{"compound": "AgIn2SbSn2", "space_group": "P-6m2, #187", "method": "PET-OMat-S (machine-learned potential)", "volume [Å3/atom]": 26.3}
{"compound": "LuO6RbTi2", "space_group": "Amm2, #38", "method": "MACE-MPA-0 (machine-learned potential)", "ΔHf [eV per atom]": -3.08}
{"compound": "Pb3S4Sn", "space_group": "P4/mmm, #123", "method": "MACE-MPA-0 (machine-learned potential)", "volume [Å3/atom]": 26.7}
{"compound": "O6Pb2TiZr", "space_group": "Amm2, #38", "method": "LDA", "electron effective mass [m0]": 0.31}
{"compound": "CoNi4Pd2Pt", "space_group": "P4mm, #99", "method": "PET-OMat-S (machine-learned potential)", "isotropic shear modulus μ (Hill approximation) [GPa]": 77.30, "Young's modulus E in the Hill approximation [GPa]": 203.5, "elastic stiffness constant C11 [GPa]": 253.3, "elastic stiffness constant C12 [GPa]": 146.6, "elastic stiffness constant C13 [GPa]": 154.6, "elastic stiffness constant C33 [GPa]": 241.9}
{"compound": "HfO6SiSn", "space_group": "P2, #3", "method": "LDA", "theoretical band gap Eg [eV]": 3.31}
{"compound": "CIn2OTi4", "space_group": "P-3m1, #164", "system": "ε_biax = -1.5% in the (0001) plane", "method": "MACE-MPA-0 (machine-learned potential)", "volume [Å3/atom]": 14.6}
{"compound": "O6ThTi2", "space_group": "C2/c, #15", "system": "under uniaxial strain of -1% in the [010] direction", "method": "r2SCAN", "minimum optical phonon frequency ω_min at the Γ point (imaginary modes negative) [cm⁻¹]": 79.24, "average electronic part of the relative permittivity": 5.245, "n∞ (orientational average)": 2.290}
{"compound": "InN2Sc", "space_group": "P4/mmm, #123", "method": "SevenNet-0 (machine-learned potential)", "remark": "without LO-TO splitting", "highest Γ-point phonon frequency [cm⁻¹]": 445}
{"compound": "WMoS2Te2", "space_group": "P-6m2", "method": "rVV10", "lattice constant a [Å]": 3.386, "cell length c [Å]": 13.43, "ρ_calc [g/cm³]": 7.460, "average nearest-neighbor distance ⟨dNN⟩ [Å]": 2.608}
{"compound": "Fe8Co5Pd3", "space_group": "Cmm2", "system": "+3% biaxial strain in the (001) plane", "method": "EAM (force field)", "remark": "doubtful: it relaxed to a cell whose proportions differ from the given one's by over 8%", "volume [Å3/atom]": 12.4}
{"compound": "B6Ho2NiP4", "space_group": "Pbam, #55", "method": "PBE", "volume [Å3/atom]": 14.2}
{"compound": "As2Ga3Sb", "space_group": "Cm, #8", "system": "constrained to the In3As2Sb lattice", "method": "HSE06", "theoretical band gap Eg [eV]": 0.00}
{"compound": "Ba2O6TiZr", "space_group": "Amm2, #38", "system": "ε_biax = +2% in the (100) plane", "method": "PBE", "volume [Å3/atom]": 14.8}
{"compound": "GePt2Si", "space_group": "Pmma, #51", "system": "biaxially strained by +2% in the (001) plane, cell otherwise fixed", "method": "PBEsol", "remark": "doubtful", "elastic strain energy [meV/atom]": 12.45}
{"compound": "orthorhombic CaHfO3", "system": "ε_biax = +1% in the (100) plane", "method": "PET-OMat-S (machine-learned potential)", "elastic strain energy [meV/atom]": 2.363, "half-trace of the in-plane stress tensor (compression negative) [GPa]": 2.849}
{"compound": "AsClFe", "space_group": "Pmn2_1, #31", "system": "at 7.5 GPa", "method": "r²SCAN0", "theoretical minimum direct band gap [eV]": 2.822}
{"compound": "NbS2Se2W", "space_group": "P-6m2, #187", "system": "+3% axial strain along [11-20] at fixed cross-section", "method": "PBE+D3(BJ)", "density of electronic states g(E) within roughly 0.2 eV on either side of the Fermi level [states/eV per atom]": 0.458, "elastic strain energy [meV/atom]": 8.890, "uniaxial normal stress (compression negative) [GPa]": 5.097}
{"compound": "β-AlGaO3", "experiment": "AlGaO3 (alloy, R-3c): band gap 6.45 eV (film, XPS energy-loss onset)", "method": "HSE06@PBE", "theoretical minimum direct band gap [eV]": 5.364}
{"compound": "omega-phase Ti", "experiment": "Ti (P63/mmc): volume 17.64 Å³/atom (diffraction)", "method": "WC", "volume [Å3/atom]": 16.5}
{"compound": "S3SeW2", "system": "two-dimensional (2D) nanosheet, biaxially strained in plane by +0.75%", "method": "TPSS", "remark": "doubtful", "electron affinity [eV]": 3.60}
{"compound": "GeO3Zr", "space_group": "P4mm, #99", "method": "mBJ", "theoretical minimum direct band gap [eV]": 3.186}
{"compound": "AsGaInSb", "space_group": "Cm, #8", "method": "PBE", "⟨dNN⟩ (Sb site, 4-fold coordination) [Å]": 2.742}
{"compound": "CNb2", "space_group": "P-3m1, #164", "system": "ε_biax = +0.5% in the (0001) plane", "method": "PBE", "volume [Å3/atom]": 14.4}
{"compound": "As2In7P5", "space_group": "C2, #5", "system": "C2 configuration, 52% heteroatomic pairs", "method": "r2SCAN", "volume [Å3/atom]": 26.5}
{"compound": "Hf2Se3Te3Zr", "space_group": "P3m1, #156", "method": "PBE+D3(BJ)", "incompressibility [GPa]": 31}
{"compound": "TiSi2C2Sn", "space_group": "P3m1", "system": "at 8 GPa", "method": "vdW-DF", "magnetization M [Bohr magnetons per atom]": 0.02}
{"compound": "MoSeTe3W", "space_group": "Pm, #6", "system": "ε_biax = +2% in the (001) plane", "method": "PBE+D3(BJ)", "distance from molybdenum to the furthest atom in its first coordination sphere [Å]": 3.025, "ε⊥ (normal to the (001) plane) [%]": -2.150}
{"compound": "B2 AlNi", "system": "at 3 GPa", "method": "r2SCAN", "density of electronic states g(E) within roughly 0.2 eV on either side of the Fermi level [states/eV per atom]": 0.400, "average vF [10⁵ m/s]": 7.163}
{"compound": "BaO3Ta", "space_group": "Pm-3m, #221", "method": "LDA", "remark": "doubtful", "density of electronic states g(E) within roughly 0.2 eV on either side of the Fermi level [states/eV per atom]": 0.228}
{"compound": "infinite-layer CaCoO2", "space_group": "P4/mmm, #123", "method": "LDA", "volume [Å3/atom]": 10.7}
{"compound": "Ge2Nb", "space_group": "I4/mmm, #139", "system": "starting prototype: MoSi2", "method": "PET-OMAD-S (machine-learned potential)", "isotropic shear modulus μ (Hill approximation) [GPa]": 94.70, "Young's modulus E in the Hill approximation [GPa]": 231.3, "energy relative to the Fddd phase [meV/atom]": 81.72, "Poisson's ratio from the Hill-averaged bulk and shear moduli": 0.221, "polycrystalline longitudinal elastic wave velocity vl [km s⁻¹]": 5.660, "polycrystalline transverse sound velocity [km s⁻¹]": 3.386}